Task: estimate the r2SCAN meta-GGA result for K2SnSi6O15 (space group P-1).
Answer: enthalpy of formation -2.82 eV per atom

Task: estimate the r²SCAN+rVV10 result for RbBaSbSe$_{4}$ (space group P2$_{1}$/m, monoclinic).
Answer: enthalpy of formation -1.17 eV per atom

Q: What does r2SCAN meta-GGA give for CaRh$_{3}$Ge$_{6}$ (space group Cmcm, orthorhombic)?
A: The enthalpy of formation is -0.43 eV per atom.

Q: What does r2SCAN meta-GGA give for CaRh$_{2}$P$_{2}$ (space group P3$_{2}$21, trigonal)?
A: The enthalpy of formation is -1.10 eV per atom.

Task: estimate the r2SCAN meta-GGA result for VFeBeAl (space group F$\bar{4}$3m, cubic).
Answer: enthalpy of formation -0.22 eV per atom

Q: What does r2SCAN meta-GGA give for Ca$_{3}$ScRh$_{8}$ (space group R3m, rhombohedral)?
A: The enthalpy of formation is -0.51 eV per atom.

Task: estimate the r2SCAN meta-GGA result for Hf$_{4}$CP$_{2}$N (space group P$\bar{3}$m1, trigonal).
Answer: enthalpy of formation -1.41 eV per atom

Q: What does r2SCAN meta-GGA give for Zr$_{4}$VSe$_{8}$ (space group C2/m, monoclinic)?
A: The enthalpy of formation is -1.51 eV per atom.

Q: What does r²SCAN+U give for rhodochrosite (manganese carbonate) (space group R$\bar{3}$c, rhombohedral)?
A: The enthalpy of formation is -1.85 eV per atom.
As measured, it has a formation enthalpy of -1.855 eV/atom (MgCO3 type, 298 K).

Task: estimate the r2SCAN meta-GGA result for ordered SnAs$_{0.5}$P$_{0.5}$ (space group Amm2, orthorhombic).
Answer: enthalpy of formation -0.03 eV per atom

Q: What does r2SCAN meta-GGA give for Sc$_{2}$Ta$_{4}$Sn$_{3}$C$_{3}$ (space group C2/c, monoclinic)?
A: The enthalpy of formation is -0.59 eV per atom.

Q: What does r2SCAN meta-GGA give for Ca$_{2}$MgIn$_{2}$ (space group C2/m, monoclinic)?
A: The enthalpy of formation is -0.45 eV per atom.

Task: estimate the r2SCAN meta-GGA result for Zr$_{10}$Ga$_{6}$C (space group P$\bar{3}$1m, trigonal).
Answer: enthalpy of formation -0.68 eV per atom

Q: What does r2SCAN meta-GGA give for TaV (space group Cmcm)?
A: The enthalpy of formation is -0.07 eV per atom.

Task: estimate the r2SCAN meta-GGA result for PtAg3Au4 (space group I4/mmm).
Answer: enthalpy of formation -0.05 eV per atom

Q: What does r²SCAN+rVV10 give for RbK2CaI5 (space group #71)?
A: The enthalpy of formation is -1.69 eV per atom.

Q: What does r²SCAN+rVV10 give for KNa$_{2}$PSe$_{4}$ (space group P$\bar{4}$2$_{1}$c, tetragonal)?
A: The enthalpy of formation is -0.96 eV per atom.

Task: estimate the r2SCAN meta-GGA result for Sr$_{8}$Pt$_{2}$Au$_{3}$ (space group Cmmm, orthorhombic).
Answer: enthalpy of formation -0.67 eV per atom

Task: estimate the r2SCAN meta-GGA result for Fe2Pd9Sn (space group P4/mmm).
Answer: enthalpy of formation -0.26 eV per atom

Q: What does r2SCAN meta-GGA give for ScAgBi$_{2}$ (space group P4/mmm, tetragonal)?
A: The enthalpy of formation is -0.24 eV per atom.

Task: estimate the r2SCAN meta-GGA result for FeB-type TiSi (space group Pnma).
Answer: enthalpy of formation -0.80 eV per atom
Experimentally, it has a formation enthalpy of -145 kJ/mol (direct reaction calorimetry).

Task: estimate the r2SCAN meta-GGA result for YPtCrO$_{6}$ (space group P$\bar{3}$1c, trigonal).
Answer: enthalpy of formation -1.99 eV per atom

Q: What does r2SCAN meta-GGA give for cesium platinide (Cs$_{2}$Pt) (space group P6$_{3}$/mmc, hexagonal)?
A: The enthalpy of formation is -0.08 eV per atom.

Task: estimate the r2SCAN meta-GGA result for Na3Y(BO3)2 (space group P21/c).
Answer: enthalpy of formation -2.69 eV per atom